Calculated properties

With GGA-PBEsol, we obtain for the (010) surface of fergusonite YNbO4 in C2/c (16.4 Å film) an electron affinity (EA) of 3.83 eV. With HSE, we obtain for a neutral F monovacancy in Ca1 Cl1 F1 in P6₃/mmc, no. 194 (24 atoms per supercell) a calculated widest DOS gap near the Fermi level EF of 4.994 eV, a calculated electronic gap between occupied and empty levels of 1.318 eV, a M_tot per cell of 1 Bohr magnetons and a maximum atom-resolved spin moment of 0.045 Bohr magnetons. With GGA-PBE, we obtain for Ag2 Ni1 Pd1 in Pmmm, no. 47 a lowest zone-centre optic mode frequency (negative when imaginary) of 82.15 1/cm. With LAK, we obtain for a neutral Ge monovacancy (next to 4 Si) in Ge2 Si3 in Cm, no. 8 (30 atoms per supercell) a M_tot per cell of 1.999 Bohr magnetons and a maximum atom-resolved spin moment of 0.205 Bohr magnetons. In experiments on NaNO2 (Imm2), the optical gap is 3.22 eV (77 K, optical absorption onset). With GGA-PBEsol, we obtain for NaNO2 in Imm2 a calculated band gap of 2.39 eV. Calculations on the (11-20) surface of Ga2NAs in P3m1 (7.2 Å film) with GGA-PBEsol yield an ionization energy of 4.97 eV. Calculations on As substituting for Sb in antiperovskite Sr3NSb in Pm-3m (1 in 7) with GGA-PBE yield a lattice constant a of 5.202 Å, a ⟨d⟩ from the doped site to its 12 NNs of 3.649 Å and a change in average atomic volume of -0.744 %. Calculations on the (11-20) surface of ZnSnCTe in R3m (3.8 Å film) with WC yield an E_surf of 0.52 J m-2. Calculations on a Si substitutional on Sb (site 3 of 3) in Al6 As2 P1 Sb3 in P3m1, no. 156 (1/12 substitution) with r2SCAN+D4 (remark: doubtful: it includes the strain energy of another functional's geometry) yield a substitution energy E_sub of 0.86 eV. With revPBE, we obtain for an ultrathin sheet of Cl1 I1 Ni1 in R3m, no. 160 (N = 2 layers) (remark: doubtful) an E_vac − EF of 4.59 eV. Experimentally, bulk Pb1 S1 (phase not stated) has a band gap of 0.41 eV (bulk crystal). With DFT-LDA, we obtain for Pb1 S1(101̄0) surface in P6₃mc, no. 186 (d_slab = 3.6 Å) a calculated band gap of 0.77 eV. Experimentally, bulk SnO2 (P42/mnm) has a band gap of 3.6 eV (bulk). Calculations on rutile SnO₂(001) surface in P4₂/mnm, no. 136 (d_slab = 4.8 Å) with WC yield a calculated smallest valence-to-conduction band gap at the same k-point of 0.481 eV. With GGA-PBE, we obtain for Cr1 N2 Nb2 W1(110) surface in P4mm, no. 99 (d_slab = 4.3 Å) (remark: doubtful) a mean NN distance of 2.106 Å, a height difference between the highest and lowest nuclei in the film of 2.401 Å and a minimum nearest-neighbour distance of 1.990 Å. With GGA-PBEsol, we obtain for the (001) surface of TaNSe in P21/c (5.6 Å film) a mean NN distance of 2.110 Å, a height difference between the highest and lowest nuclei in the film of 6.938 Å and a minimum nearest-neighbour distance of 1.880 Å. With r²SCAN, we obtain for antifluorite Rb₂S(111) surface (d_slab = 13.6 Å) a mean NN distance of 3.363 Å, a height difference between the highest and lowest nuclei in the film of 11.23 Å and a minimum nearest-neighbour distance of 3.361 Å. Calculations on Ge2 Hf1 Si2 Ti1(110) surface in F222, no. 22 (d_slab = 6.5 Å) with GGA-PBEsol yield a mean NN distance of 2.503 Å, a height difference between the highest and lowest nuclei in the film of 6.076 Å and a minimum nearest-neighbour distance of 2.424 Å. Experiment gives SrF2 (Fm-3m) an ionisation energy of 10.96 eV (printed as work function, counted from valence band top). Calculations on the (111) surface of cubic SrF2 in Fm-3m (6.7 Å film) with GGA-PBEsol yield an ionization energy of 7.73 eV. Calculations on Ga1 In1 P2 in P3m1, no. 156 with GGA-PBEsol yield a lattice constant a of 3.986 Å and a c lattice constant of 6.593 Å. Calculations on a Sn substitutional on Ge (site 2 of 3) in C2 Ge3 Si5 in Cm, no. 8 (1/9 substitution) with DFT-LDA yield a near-Fermi-level density of states (DOS, window half-width ≈ 0.4 eV) of 0.106 states/eV per atom. Calculations on neutral N on the P site in C2 Hf2 N1 Nb2 P1 in I4/mmm, no. 139 (32-atom supercell, elemental reference states) with GGA-PBE (remark: doubtful: it includes the strain energy of another functional's geometry) yield a formation energy E_f of -2.69 eV. Calculations on perovskite BaZrS₃(001) surface (d_slab = 6.9 Å) with GGA-PBEsol yield a mean NN distance of 2.553 Å, a height difference between the highest and lowest nuclei in the film of 6.202 Å and a minimum nearest-neighbour distance of 2.337 Å. Calculations on the (001) surface of PdSeS in P21/c (5.7 Å film) with GGA-PBEsol yield an E_surf of 0.69 J m-2. With HSE, we obtain for delafossite CuInO₂(112̄0) surface (d_slab = 8.4 Å) a calculated band gap of 1.34 eV. Calculations on a neutral In interstitial in In2GaAlO6 in P-6m2 (30-atom cell, from the pure elements) with GGA-PBEsol (remark: doubtful) yield a formation energy E_f of 6.09 eV.